Simulation summary

Within PET-OMat-S (machine-learned potential), ordered BeS0.5Se0.5 (I-42d, no. 122) (at a pressure of 10 GPa) is found to have an average volume per atom of 14.4 A^3/atom.

Within PET-MAD-S 1.6 (machine-learned potential), AlGa5NP5 (Cm, no. 8) is found to have an average volume per atom of 18.7 A^3/atom.

rock-salt CsBr (Fm-3m) was studied in LDA, where its average volume per atom equals 43.2 A^3/atom.

InOScYb2 (P4/mmm, no. 123) was studied in MACE-MPA-0 (machine-learned potential), where its average volume per atom equals 21.1 A^3/atom.

Within PBEsol, B2 RhAl (Pm-3m) (-2% uniaxial strain along [110]) is found to have an average volume per atom of 13.0 A^3/atom.

Within r²SCAN, HW (P6_3/mmc, no. 194) (-1.5% (0001) biaxial strain) is found to have an average volume per atom of 8.6 A^3/atom.

CaLaMg4As4 (C2/m) was studied in PET-MAD-S 1.6 (machine-learned potential), where its average volume per atom equals 23.9 A^3/atom.

Experimentally, unstrained NbPt2 (Immm) has a volume of 15.60 Å³/atom (diffraction). NbPt2 (Immm, no. 71) (-1.6% (001) biaxial strain) was studied in SOGGA11, where its average volume per atom equals 15.4 A^3/atom.

Within rev-vdW-DF2, HfTi2 (P6/mmm, no. 191) is found to have an average volume per atom of 18.7 A^3/atom.

HfZrO4 (I-4m2) was studied in mBEEF, where its average volume per atom equals 14.0 A^3/atom.

Within HSE06, AgCuPd2Sn8 (I4/mmm, no. 139) is found to have an average volume per atom of 23.3 A^3/atom.

BiInSb2S6 (Cm) (at 2 GPa) was studied in HSE06+D3(BJ), where its average volume per atom equals 22.3 A^3/atom.

Hf2PdRu (Fm-3m, no. 225) was studied in r2SCAN+SOC, where its average volume per atom equals 17.4 A^3/atom.

GeO3Sn (R-3, no. 148) was studied in PET-OMat-S (machine-learned potential), where its average volume per atom equals 16.1 A^3/atom.

Experimentally, unstrained MoGe2 (Pnma) has a volume of 15.65 Å³/atom (diffraction). beta-MoGe2 (I4/mmm) (+0.8% uniaxial strain along [001]) was studied in SevenNet-0 (machine-learned potential), where its average volume per atom equals 15.5 A^3/atom.

ordered Hf1.5Ti0.5Rh (P4mm, no. 99) was studied in PET-MAD-S 1.6 (machine-learned potential), where its average volume per atom equals 17.9 A^3/atom.

Within SevenNet-0 (machine-learned potential), Rb2TeO2F4 (I4/m) is found to have an average volume per atom of 21.0 A^3/atom.

BaHgRbSb (F-43m, no. 216) was studied in LDA, where its average volume per atom equals 34.0 A^3/atom.

In the lab, TiNiSn (F-43m) shows a volume of 17.44 Å³/atom (diffraction). half-Heusler TiNiSn (F-43m) was studied in PET-OMAD-S (machine-learned potential), where its average volume per atom equals 16.9 A^3/atom.

Within SCAN+rVV10, AgAl2Sc3Se8 (R3m, no. 160) is found to have an average volume per atom of 23.6 A^3/atom.

C4CrNb3 (Pm-3m, no. 221) (+2% (001) biaxial strain) was studied in MS1, where its average volume per atom equals 11.2 A^3/atom.

AuGaZr (F-43m, no. 216) was studied in PBEsol, where its average volume per atom equals 20.1 A^3/atom.

Ag2GeSTe2 (Cmc2_1, no. 36) was studied in r²SCAN, where its average volume per atom equals 28.0 A^3/atom.

Hf2WN3 (Immm) was studied in HSE06, where its average volume per atom equals 11.0 A^3/atom.

Within SG4, Al2GaHf (P4/mmm, no. 123) is found to have an average volume per atom of 16.6 A^3/atom.

Within PET-MAD-S 1.6 (machine-learned potential), In6Si5 (R-3c, no. 167) is found to have an average volume per atom of 24.0 A^3/atom.

In experiments on MoTe2 (P63/mmc), the volume is 24.96 Å³/atom (diffraction). 2H-MoTe2 (P63/mmc) was studied in rev-vdW-DF2, where its average volume per atom equals 25.6 A^3/atom.

ordered Mg0.2Cd0.8S0.4Se0.6 (R3m, no. 160) (under uniaxial strain of -4.5% in the [0001] direction) was studied in TM, where its average volume per atom equals 26.1 A^3/atom.

Experimentally, Cu2S4SnZn (I-4) has a volume of 20.02 Å³/atom (293 K, diffraction). primitive-mixed CuAu Cu2S4SnZn was studied in HSE06, where its average volume per atom equals 20.2 A^3/atom.

Within PBEsol, Au2Cu2SnBi (I4mm) is found to have an average volume per atom of 18.7 A^3/atom.

Within HSE06, Ga5PdSc (P4/mmm, no. 123) is found to have an average volume per atom of 17.3 A^3/atom.

ordered In0.75Ga0.25As0.75Sb0.25 (R3m, no. 160) was studied in PET-OMat-S (machine-learned potential), where its average volume per atom equals 29.7 A^3/atom.